Simulation summary

At the PBE0@PBE level, ordered Hf0.5Zr0.5O2 [Pmmn, #59] (at 8 GPa) shows a calculated energy band gap of 6.89 eV. Experiment gives PbS0.5Se0.5 (alloy, Fm-3m) a band gap of 0.33 eV (300 K). At the DFT-HSE06 level, Pb2SSe [R3m] shows a calculated energy band gap of 1.05 eV. Experimentally, unstrained SiO2 (quartz, P3121) has a band gap of 9.0 eV (approximate). According to HSE06+D4, silicon dioxide [P3121, #152] (+3.6% biaxial strain in the (0001) plane) has a calculated energy band gap of 7.61 eV. According to r²SCAN+SOC, NiSe [P42/mmc] (+3% uniaxial strain along [001], other dimensions held) has a calculated energy band gap of 0.00 eV. In experiments on unstrained In2Ge2O7 (C2/m), the band gap is 4.43 eV. According to rev-vdW-DF2, thortveitite-type In2Ge2O7 [C2/m] (+1.6% uniaxial strain along [100]) has a calculated energy band gap of 1.73 eV. At the GW (G0W0@PBE) level, Na4Mg2SeS3 [Fmm2] shows a calculated energy band gap of 4.33 eV. In the lab, InGaO3 (β-Ga2O3 type, C2/m) shows a band gap of 3.3 eV (approximate). At the HSEsol level, InGaO3 [Cm, #8] shows a calculated energy band gap of 2.72 eV. At the BLYP+D3(BJ) level, Ga2Al2SbAs3 [Amm2, #38] shows a calculated energy band gap of 0.43 eV. According to DFT-HSE06, Ba2SiN2Cl2 [C2/m] (at 2 GPa) has a calculated energy band gap of 3.96 eV. Experimentally, ZrO2 (Fm-3m) has a band gap of 5.8 eV (cubic fluorite, indirect). At the HSE06@PBE level, cubic zirconium oxide shows a calculated energy band gap of 5.47 eV. In the lab, Al0.5In0.5N (alloy, wurtzite, P63mc) shows an optical gap of 2.56 eV (film, sputtered on sapphire, degenerate n-type 10^20-10^21 cm-3, Burstein-Moss shifted). According to GW (G0W0@PBE), InAlN2 [P-6m2] has a calculated energy band gap of 1.45 eV. At the PBE0@PBE level, MgPbZnS3 [Imm2, #44] (at 2 GPa) shows a calculated energy band gap of 1.85 eV. When GeBiSbTe4 (trigonal, R-3m) is measured, the band gap is 0.2 eV. At the DFT-PBE level, GeBiSbTe4 [P2/m, #10] shows a calculated energy band gap of 0.00 eV. When unstrained HfS2 (P-3m1) is measured, the band gap is 1.7 eV. According to GW (G0W0@LDA), 1T-HfS2 [P-3m1] (+1.6% biaxial strain in the (0001) plane) has a calculated energy band gap of 1.93 eV. According to DFT-HSE06, cubic lead titanium oxide (started as Pmmm) has a calculated energy band gap of 2.76 eV. In the lab, unstrained TiO2 (anatase, I41/amd) shows a band gap of 3.2 eV. According to DFT-PBE, anatase titania (+3% biaxial strain in the (001) plane) has a calculated energy band gap of 1.90 eV.